Computed values

orthorhombic NiGe<sub>3</sub>S<sub>4</sub> (Pmmm), on the lattice of SnGe3S4 / DFT-PBEsol / total magnetic moment per atom 0.2 μ_B/atom
orthorhombic V<sub>2</sub>Ni<sub>5</sub>Pd<sub>5</sub> (Pmmm), on the lattice of Nb2Ni5Pd5 / DFT-PBEsol / total magnetic moment per atom 0.0 μ_B/atom
double perovskite La₂ZnIrO₆, at 2.5 GPa / DFT-PBEsol / total magnetic moment per atom 0.1 μ_B/atom
tetragonal MnCu<sub>5</sub>Sb (P4/mmm) / hybrid DFT (HSE06) / total magnetic moment per atom 0.7 μ_B/atom
monoclinic VSn<sub>2</sub>S<sub>3</sub>Te<sub>2</sub>Se (Cm) / rev-vdW-DF2 / total magnetic moment per atom 0.1 μ_B/atom
tetragonal Fe<sub>3</sub>Pt (P4/mmm) / PBEsol+SOC / total magnetic moment per atom 2.1 μ_B/atom; vs experimental value: Fe0.75Pt0.25 (Pm-3m): saturation moment per atom 2.15 μB
rhombohedral NiMn<sub>2</sub>TiO<sub>6</sub> (R3) / DFT (r2SCAN) / total magnetic moment per atom 0.6 μ_B/atom
tetragonal MnPtNi<sub>2</sub> (P4/mmm), at 2.5 GPa / hybrid DFT (HSE06) / total magnetic moment per atom 1.6 μ_B/atom
tetragonal Mn<sub>2</sub>IrCo<sub>2</sub>PdGa<sub>2</sub> (P-4m2) / TASK / total magnetic moment per atom 1.3 μ_B/atom
orthorhombic CrTe<sub>2</sub> (Pnnm), +1% biaxial strain in the (001) plane / DFT (r2SCAN) (remark: not the ground state) / total magnetic moment per atom 0.0 μ_B/atom; vs experimental value: unstrained CrTe2 (P-3m1): saturation moment per atom 0.7 μB (magnetisation)
tetragonal CoGaGe (P4/nmm), +1.2% biaxial strain in the (001) plane / DFT (LDA) (remark: doubtful: the smearing may have much effect on the result) / total magnetic moment per atom 0.0 μ_B/atom
tetragonal BaSrCaFeO<sub>6</sub> (I-4m2) / DFT (r2SCAN) / total magnetic moment per atom 0.4 μ_B/atom
SrCu3Si4O12 (Im-3) / B3PW91 / total magnetic moment per atom 0.1 μ_B/atom
Fe2NiAl3 (P4/mmm) / DFT (r2SCAN) / total magnetic moment per atom 0.2 μ_B/atom
monoclinic FeTa<sub>2</sub>TeS<sub>5</sub> (Cm) / DFT (r2SCAN) / total magnetic moment per atom 0.3 μ_B/atom
rhombohedral TaAlCo<sub>3</sub>Cu (R3m) / DFT (r2SCAN) / total magnetic moment per atom 0.7 μ_B/atom
tetragonal Fe<sub>2</sub>NiAlC (P4/mmm) / hybrid DFT (HSE06) / total magnetic moment per atom 1.0 μ_B/atom
tetragonal InMn<sub>2</sub>Rh<sub>3</sub> (P4/mmm) / DFT (r2SCAN) / total magnetic moment per atom 1.5 μ_B/atom
SnTaVS6 (P312) / HSE12s / total magnetic moment per atom 0.2 μ_B/atom
tetragonal Ca<sub>2</sub>Co<sub>3</sub>As<sub>4</sub> (P4mm) / mBEEF / total magnetic moment per atom 0.1 μ_B/atom
tetragonal ZrTa<sub>2</sub>Fe<sub>3</sub> (P4/mmm), +1.2% biaxial strain in the (001) plane / DFT-PBEsol / total magnetic moment per atom 0.3 μ_B/atom
monoclinic InFeGaF<sub>6</sub> (C2), spins 90° spiral / hybrid DFT (HSE06) / total magnetic moment per atom 0.0 μ_B/atom
trigonal Nb<sub>3</sub>Co<sub>8</sub>Pt (P3m1) / DFT (r2SCAN) / total magnetic moment per atom 1.1 μ_B/atom
trigonal Ta<sub>2</sub>WVTe<sub>8</sub> (P3m1), -0.8% biaxial strain in the (0001) plane / r2SCAN+rVV10 (remark: doubtful) / total magnetic moment per atom 0.1 μ_B/atom
AgMnSnSe4 (Imma) / hybrid DFT (HSE06) / total magnetic moment per atom 0.6 μ_B/atom
tetragonal PuSe<sub>2</sub> (P4/nmm), +1% biaxial strain in the (001) plane / TASK / total magnetic moment per atom 1.7 μ_B/atom
CdMn3Se2Te2 (R3m) / DFT (r2SCAN) (remark: not the ground state) / total magnetic moment per atom 1.9 μ_B/atom
HfMn2Ga4 (Immm) / DFT-PBEsol / total magnetic moment per atom 0.8 μ_B/atom
tetragonal TiCoIrAg (P4<sub>2</sub>22) / r2SCAN+rVV10 (remark: doubtful) / total magnetic moment per atom 0.3 μ_B/atom
trigonal Gd<sub>2</sub>CN<sub>2</sub>O<sub>2</sub> (P-3m1), +0.8% biaxial strain in the (0001) plane / hybrid DFT (HSE06) / total magnetic moment per atom 2.0 μ_B/atom
CoNi4Ru2Al4 (P3m1), +0.75% shear strain between [11-20] and [1-100] / DFT-PBEsol / total magnetic moment per atom 0.1 μ_B/atom
tetragonal LuFeNO (P4/mmm) / HSEsol / total magnetic moment per atom 1.0 μ_B/atom